Y2TiWO8 in No. 82 / r²SCANh / magnetic moment per atom 0.0 Bohr magnetons per atom
InHf2NbO8 in No. 1 / r²SCANh / formation energy with respect to competing phases 36 meV/atom
Li4Fe3AlO8 in No. 166 / r²SCAN+U / formation energy from the elements -2.2 eV atom⁻¹
LiCoNiSi in No. 216, no spin / r2SCAN / bulk elastic modulus 181 GPa
Cu2Cd3O4Cl2 in No. 139 / r2SCAN / maximum magnetic moment on an individual atom 0.50 μ_B / saturation magnetisation μ_0M_s 0.00 T / energetic preference for ferromagnetism over the lowest-lying alternative ordering -77 meV per magnetic atom
BeSiF6 in No. 148 / r2SCAN / magnetic moment per atom 0.0 Bohr magnetons per atom
CsPbSn in No. 1 / r2SCAN / magnetic moment per atom 0.0 Bohr magnetons per atom
lithium azide in No. 12 / r²SCAN+rVV10 / density 1.95 g/cm^3 / cohesive energy 4.22 eV atom⁻¹; vs lab value: density = 1.83 g/cm³ (298 K)
MgNi7 in No. 225 / r2SCAN / formation energy from the elements 0.0 eV atom⁻¹
KNaSO4 in Cc / HSE06 / cell volume per atom 16 Å³/atom; vs lab value: KNaSO4 (P3m1): volume = 13.96 Å³/atom (diffraction)
Nb2I6Cl in No. 2 / r²SCAN+D4 / magnetic moment per atom 0.0 Bohr magnetons per atom
NiPt2Zn in No. 123 / r2SCAN / cell volume per atom 14 Å³/atom
CsCu3Se3 in No. 223 / r2SCAN / cell volume per atom 23 Å³/atom
K3Au2F9 in No. 12 / PBEsol / cell volume per atom 18 Å³/atom
SrAlSi in No. 187 / r2SCAN / DOS(E_F)/(mean DOS on the fuller side) 0.95 / avg. density of states g(E) (fuller side) 0.41 per eV per atom
K2SrCd3 in No. 194 / PBE / formation energy from the elements -0.1 eV atom⁻¹
cristobalite-type aluminium orthophosphate in No. 82 / PBE / cell volume per atom 16 Å³/atom; vs lab value: AlPO4 (P3221): volume = 12.88 Å³/atom (298 K, diffraction)
CaCr2Se4 in No. 227 / r2SCAN / cell volume per atom 24 Å³/atom
CsPt2O4 in I41/a / PBEsol / magnetic moment per atom 0.0 Bohr magnetons per atom
EuYb2P2 in P-3m1 / r2SCAN / maximum magnetic moment on an individual atom 6.86 μ_B / saturation magnetisation μ_0M_s 0.61 T / magnitude of the spin polarization at the Fermi level 88 % / energetic preference for ferromagnetism over the lowest-lying alternative ordering 1 meV per magnetic atom
HfCCl in C2/m / r²SCAN+rVV10 / cell volume per atom 17 Å³/atom
Sr3TeS2 in P-3m1 / r2SCAN / magnetic moment per atom 0.0 Bohr magnetons per atom
YMnCu in C2/m / r2SCAN / density 5.89 g/cm^3 / cohesive energy 3.86 eV atom⁻¹ / density of states at the Fermi level 0.83 per eV per atom
ScFe4Si2 in No. 58 / PBE / cell volume per atom 13 Å³/atom